First-principles data

Task: estimate the PBEsol result for Al6P3AsSb2 (space group P3m1) (on the lattice of Ga6P3AsSb2).
Answer: calculated direct band gap 0.584 eV

Task: estimate the rev-vdW-DF2 result for Ti4IrZn3 (space group No. 123).
Answer: mean density of states in a window of roughly ±0.2 eV centred on EF 0.837 states/eV per atom

Task: estimate the PET-OMat-S (machine-learned potential) result for Mg3Cd2ZnS6 (space group P-4m2).
Answer: volume per atom 23.6 A^3/atom

Task: estimate the PBEsol result for L11 PtCu (at 9 GPa).
Answer: frequency of the lowest Γ-point optical mode (negative values denote imaginary frequencies) 123.8 cm⁻¹

Q: What does HSE06 give for CaAu2Ga3 (space group No. 191)?
A: The calculated energy band gap is 0.00 eV.

Q: What does PBEsol give for Cr2Mn3Al (space group No. 123) (biaxial ε∥ = -1.5%, (001) plane) (remark: without LO-TO splitting)?
A: The highest optical phonon frequency at Γ is 376 cm⁻¹.

Q: What does PBEsol give for Nb5Ir (space group No. 65)?
A: The enthalpy of formation is -0.27 eV atom⁻¹.

Task: estimate the HSE06 result for BaAu (space group No. 166).
Answer: Voigt–Reuss–Hill shear modulus 6.97 GPa, VRH-averaged elastic modulus E 18.64 GPa, stiffness matrix element C11 46.78 GPa, stiffness matrix element C12 28.01 GPa, stiffness matrix element C13 7.45 GPa and stiffness matrix element C33 19.38 GPa

Task: estimate the rev-vdW-DF2 result for Tl2HgSiSe4 (space group No. 121).
Answer: enthalpy of formation -0.23 eV atom⁻¹

Q: What does SevenNet-0 (machine-learned potential) give for La3SnO (space group No. 221) (biaxial ε∥ = +0.8%, (001) plane)?
A: The E(ε) − E(0) is 0.868 meV per atom and the mean in-plane normal stress in the tension-positive convention is 0.662 GPa.

Q: What does HSE06 give for V2Pd (space group Fd-3m) (remark: doubtful: it includes the strain energy of another functional's geometry)?
A: The structural energy difference relative to the P4/nmm form is 112.1 meV per atom.

Q: What does r2SCAN give for CuScS2 (space group No. 122) (applied [001]–[110] shear of +3.38%)?
A: The calculated direct band gap is 1.506 eV.
As measured, unstrained CuScS2 (P3m1) has a smallest direct gap of 2.3 eV (optical absorption).

Q: What does r2SCAN give for CaPbSeO6 (space group No. 149) (remark: doubtful)?
A: The harmonic mean of the directional hole effective masses is 4.612 m_e.

Task: estimate the LDA result for AgSeF6 (space group No. 225) (constrained to the AgTeF6 lattice).
Answer: mean density of states in a window of roughly ±0.2 eV centred on EF 0.164 states/eV per atom

Q: What does r2SCAN+D4 give for Mg3CdS4 (space group P-43m)?
A: The mean high-frequency relative permittivity is 4.135, the direction-averaged n(0) is 2.034 and the refractive index difference ne − no is 0.000.

Task: estimate the PET-MAD-S 1.6 (machine-learned potential) result for Ag2CuAl3 (space group P3m1).
Answer: frequency of the lowest Γ-point optical mode (negative values denote imaginary frequencies) 47.25 cm⁻¹